DFT results

HSE06 hybrid DFT predicts that Rb2VF4 [I4/mmm] ((001) biaxial strain, ε∥ = +1%, ε⊥ = 0) has an average nearest-neighbor distance of 2.312 Å, a shortest V–X distance (X in the first shell) of 2.086 Å and a maximum first-shell V–neighbour separation r_max of 2.115 Å.

PET-MAD-S 1.6 (machine-learned potential) predicts that Pb2Cd2S3Te [Cm] (-0.8% uniaxial strain along [010]) has a cell volume per atom of 26.1 A^3/atom.

r2SCAN meta-GGA gives Ba2ZnO3 [Immm] a formation energy per atom of -2.38 eV per atom.

HSE06 hybrid DFT gives WS2O [P6/mmm] a bulk modulus B0 of 111 GPa.

DFT (PBEsol) predicts that Ag2SiSe3 [P2_1/c] (uniaxial strain ε = -1.2% along [010]) has a cell volume per atom of 23.2 A^3/atom.

SCAN+rVV10 gives Ir4Cu3 [R3] (20 GPa) a cell volume per atom of 12.0 A^3/atom.

PET-OMat-S (machine-learned potential) predicts that ordered Na0.5Li0.5AuPbTe2 [P2] (uniaxial strain ε = -1% along [100]) has a cell volume per atom of 31.6 A^3/atom.

SevenNet-0 (machine-learned potential) predicts that SrYNO [P4/mmm] has a cell volume per atom of 15.9 A^3/atom.

DFT-LDA predicts that Zn2CoNi [C2/m] has a D(E) averaged from about 0.2 eV below to about 0.2 eV above EF of 0.821 states/eV per atom, an average vF of 3.044 10⁵ m/s, a near-EF spin polarization of -34.88 % and a max. atomic spin moment ms of 1.100 Bohr magnetons.

MACE-MPA-0 (machine-learned potential) gives Ta5W3N8 [C2/m] a θD^el of 503.1 K.

PET-OMAD-S (machine-learned potential) predicts that Mg2SiSeS3 [P1] has a cell volume per atom of 22.5 A^3/atom.

rSCAN predicts that AgAuInBS4 [I-4] (remark: doubtful: it includes the strain energy of another functional's geometry) has an Ag2InBS4–Au2InBS4 mixing energy (I-4 endmembers as reference) of -2.405 meV per atom.

GLLB-SC predicts that BeAl2Te3Se [P1] (uniaxial strain ε = -3% along [100]) has a calculated Eg^dir of 2.933 eV.

HSE06 hybrid DFT gives K2GaYO4 [P2/m] a calculated VBM–CBM gap of 4.18 eV.

HSE06 hybrid DFT gives Ta5Cr [P4/mmm] a formation energy per atom of 0.16 eV per atom.

r2SCAN+rVV10 predicts that CaTiF5 [C2/c] has a cell volume per atom of 14.7 A^3/atom. Experimentally, it has a volume of 14.94 Å³/atom (293 K, diffraction).

MACE-MPA-0 (machine-learned potential) gives ordered SrZr0.5Ti0.5O3 [Pm] a bulk modulus B0 of 62 GPa.

HSE06+D3(BJ) gives ZrSn2S3Se3 [R3] a calculated Eg^dir of 1.514 eV and a reciprocal of the direction-averaged inverse hole effective mass of 0.610 m0.

WC gives CaMn2Bi2 [P-3m1] (remark: not the ground state) a D(E) averaged from about 0.2 eV below to about 0.2 eV above EF of 0.826 states/eV per atom, a near-EF spin polarization of -56.30 % and a max. atomic spin moment ms of 4.260 Bohr magnetons. In experiments on it, the ordered moment is 3.85 μB (trigonal CaAl2Si2-type, for Mn, neutron diffraction).

MVS predicts that Ge2InSbSe5 [R3m] (on the lattice of Ge2BiSbSe5) has a calculated VBM–CBM gap of 0.22 eV.

r2SCAN meta-GGA gives zinc-blende AlP (uniaxial strain ε = +3.6% along [111]) a strain energy of 13.06 meV per atom and an applied uniaxial stress (σ > 0 for tension) of 5.654 GPa.

HSE03 predicts that Hf3Ti6CN2 [C2/m] has a cell volume per atom of 15.0 A^3/atom.

PET-MAD-S 1.6 (machine-learned potential) predicts that InGaAl2N3Sb [Pm] (in the InGaAl2N3As lattice) (remark: without LO-TO splitting) has a top zone-centre optical mode of 643 1/cm.

TM gives In6As2PSb3 [C2/m] a D(E) averaged from about 0.4 eV below to about 0.4 eV above EF of 0.456 states/eV per atom.